First-principles data

B2 NiAl (-1% uniaxial strain along [111]) was studied in DFT (LDA), where its volume per atom equals 11.3 Å3/atom. When unstrained NiAl (Pm-3m) is measured, the volume is 11.96 Å³/atom (diffraction).
Within DFT-PBE, ScGa$_4$AlN$_6$ in P3m1 is found to have a volume per atom of 12.1 Å3/atom.
Within PBEsol+U, SnWO$_5$ in I4mm is found to have a volume per atom of 18.9 Å3/atom.
Within DFT-PBE, Ca$_4$ZnO$_5$ in I4/mmm is found to have a volume per atom of 13.4 Å3/atom.